First-principles data

DFT-PBEsol predicts that Fe$_{2}$YSiGe [I4mm] has a theoretical density of 6.693 g cm⁻³, a mean nearest-neighbor separation of 2.412 Å, an average distance d$_{avg}$ from Ge to the 5 nearest atoms of 2.361 Å and an average distance d$_{avg}$ from Si to the 5 nearest atoms of 2.297 Å.

When SnCaO3 (Pnma) is measured, the band gap is 4.6 eV (powder, diffuse reflectance). WC gives SnCaO$_{3}$ [Imma] a calculated band-gap energy of 2.3 eV.

PET-OMAD-S (machine-learned potential) predicts that HfZrO4 [Pmn21] (-3% uniaxial strain along [100]) has a total energy per atom referenced to zero strain of 7.727 meV/atom and a uniaxial stress (tension positive) of -8.298 GPa.

SCAN+rVV10 predicts that FeFrF$_{6}$ [R$\bar{3}$] has a max. atomic spin moment m$_{s}$ of 2.374 μ_B.

MACE-MPA-0 (machine-learned potential) gives Ga$_{2}$Cu$_{5}$Au [I4/mmm] a Hill-averaged shear modulus G$_{H}$ of 39.50 GPa, a Young's modulus (Voigt–Reuss–Hill average) of 107.5 GPa, a single-crystal elastic constant C11 of 185.9 GPa, a single-crystal elastic constant C12 of 86.58 GPa, a single-crystal elastic constant C13 of 114.9 GPa and a single-crystal elastic constant C33 of 149.6 GPa.

DFT-r2SCAN predicts that GeSiO$_{4}$ [I4$_{1}$md] (-2% uniaxial strain along [110]) has a lowest zone-center optical phonon frequency (negative if imaginary) of 203.1 1/cm, a mean phonon thermal conductivity κ$_{ph}$ at a temperature of 300 K of 34.84 W/m-K, an in-plane (⊥ c) lattice thermal conductivity at 300 K of 31.16 W/m-K, a lattice thermal conductivity in the c direction at 300 K of 42.18 W/m-K and a lattice thermal conductivity (κ$_{xx}$ + κ$_{yy}$ + κ$_{zz}$)/3 at 300 K with one isotope per element of 36.23 W/m-K.

DFT (LDA) gives Pt$_{2}$Co$_{2}$Y$_{4}$BC [I4/mmm] a near-Fermi-level density of states (DOS, window half-width ≈ 0.4 eV) of 0.611 states/eV per atom.

PET-OMat-S (machine-learned potential) predicts that Pb$_{2}$SnSiO$_{8}$ [C2/m] has a lowest zone-center optical phonon frequency (negative if imaginary) of 64.39 1/cm, a mean phonon thermal conductivity κ$_{ph}$ at a temperature of 300 K of 7.701 W/m-K and a lattice thermal conductivity (κ$_{xx}$ + κ$_{yy}$ + κ$_{zz}$)/3 at 300 K with one isotope per element of 7.740 W/m-K.

PET-OMat-S (machine-learned potential) gives CrTi$_{2}$N [R$\bar{3}$m] an average volume per atom of 12 Å^3/atom.

rVV10 gives GaBaH$_{5}$ [P2$_{1}$] a calculated lowest direct band-gap energy E$_{dir}$ of 3.454 eV.

DFT (LDA) gives PtZnScMg [P4mm] (remark: doubtful) a mean Fermi speed of 5.108 10⁵ m/s.

HISS predicts that Al3BP4 [Amm2] (on the lattice of Ga3BP4) has a calculated band-gap energy of 2.0 eV.

DFT-r2SCAN predicts that KZrF5 [Immm] (-1% biaxial strain in the (001) plane) (remark: without LO-TO splitting) has a highest optical phonon frequency at Γ of 599 1/cm.

DFT-r2SCAN gives HgCdS$_{2}$ [P3m1] a formation energy of -0.5 eV atom⁻¹.

LDA+U predicts that CaRuNiO6 [P312] (on the lattice of BaRuNiO6) has a calculated band-gap energy of 0.0 eV.

HISS gives Ta2MoSe4Te2 [P3m1] (-1.2% uniaxial strain along [11-20]) a near-Fermi-level density of states (DOS, window half-width ≈ 0.2 eV) of 0.533 states/eV per atom.